La2AlN3 (C2/c) was studied in HSE06 hybrid DFT, where its calculated least direct gap equals 2.62 eV and its calculated band gap with spin-orbit coupling equals 2.57 eV.
Within HSE06 hybrid DFT, YbV₄O₈ (P2₁/c, monoclinic) is found to have a calculated least direct gap of 0.85 eV.
AgPbSbTe3 (P3m1) was studied in r2SCANh, where its calculated least direct gap equals 0.99 eV, its density equals 7.39 g/cm³ and its energy above competing phases equals 39 meV/atom.
CuHg₂AlS₄ (I-42m, tetragonal) was studied in HSE06 hybrid DFT, where its calculated least direct gap equals 1.45 eV and its calculated band gap with spin-orbit coupling equals 1.43 eV.
Li₂CdSiSe₄ (I-42m, tetragonal) was studied in HSE06 hybrid DFT, where its calculated least direct gap equals 3.00 eV and its calculated band gap with spin-orbit coupling equals 2.87 eV.
ZnZrN2 (Pna21) was studied in HSE06 hybrid DFT, where its calculated least direct gap equals 4.04 eV and its calculated band gap with spin-orbit coupling equals 3.74 eV.
tetragonal Sr₂CaWO₆ was studied in HSE06 hybrid DFT, where its calculated least direct gap equals 4.61 eV. Experimentally, Sr2CaWO6 (P21/c) has a band gap of 3.6 eV (powder, diffuse reflectance).
Within HSE06 hybrid DFT, SrTeO₃ (P2₁/m, monoclinic) is found to have a calculated least direct gap of 3.13 eV, a density of 5.24 g/cm³ and an energy above competing phases of 35 meV/atom. When SrTeO3 (phase not stated) is measured, the density is 4.82 g/cm³.